We ran DFT (PBE) on ZrRu2N3 (I4/mmm) and found that its electronic DOS in a window of about ±0.2 eV centered on the Fermi energy is 0.519 states/eV per atom, its degree of spin polarisation around EF is -7.95 % and its maximum spin magnetic moment on a single atom is 0.424 μ_B. When NaFeN (P63mc) (+1% (10-10) biaxial strain, out-of-plane dimension fixed) is calculated with DFT (PBEsol), the total energy per atom referenced to zero strain is 1.670 meV/atom and the average in-plane normal stress (+ tensile, − compressive) is 2.095 GPa. When beta-AgI is calculated with DFT (PBEsol), the calculated minimum direct band gap is 1.230 eV. Experimentally, AgI (P63mc) has a band gap of 2.8 eV. We ran DFT (PBEsol) on Na3Cl2Br (I4/mmm) and found that its lowest q = 0 optical phonon frequency ν_opt (minus sign if imaginary) is 55.10 cm^-1, its orientationally averaged electronic relative permittivity εr,∞ is 2.691, its isotropically averaged refractive index n(λ → ∞) is 1.641 and its extraordinary minus ordinary refractive index is -0.005. When GeSiC2 (R3m) (at 2 GPa) is calculated with GFN1-xTB (tight binding), the volume is 12.7 Å^3/atom. When VCrSe2 (C2/m) (uniaxial strain ∥ [010]: -1.2%) is calculated with DFT (PBE), the unit cell dimension a is 6.253 angstrom, the cell length b is 3.820 angstrom, the lattice parameter c is 6.034 angstrom, the ρ is 6.014 g/cm³, the average nearest-neighbor distance is 2.577 angstrom and the smallest first-neighbour distance of chromium is 2.567 angstrom. We ran CHGNet 0.3.0 (machine-learned potential) on MgZn2O3 (P3m1) and found that its volume is 12.4 Å^3/atom. When 4H-SiC (starting from P63mc structure 1) is calculated with r²SCANh, the calculated band-gap energy is 3.22 eV. Experiment gives SiC (P63mc) a band gap of 3.26 eV (4H, indirect). When FeNiB (Fmmm) is calculated with DFT-LDA, the electronic DOS in a window of about ±0.2 eV centered on the Fermi energy is 0.974 states/eV per atom, the degree of spin polarisation around EF is -12.58 % and the maximum spin magnetic moment on a single atom is 1.392 μ_B. We ran DFT-LDA on Ti4CdSnC2 (P-6m2) and found that its electronic DOS in a window of about ±0.2 eV centered on the Fermi energy is 0.406 states/eV per atom. We ran WC on Hf2SnGeO8 (Cmmm) (-0.75% biaxial strain in the (010) plane) and found that its calculated minimum direct band gap is 2.086 eV. We ran rev-vdW-DF2 on RhAl3 (Pm-3m) and found that its lowest q = 0 optical phonon frequency ν_opt (minus sign if imaginary) is 118.6 cm^-1.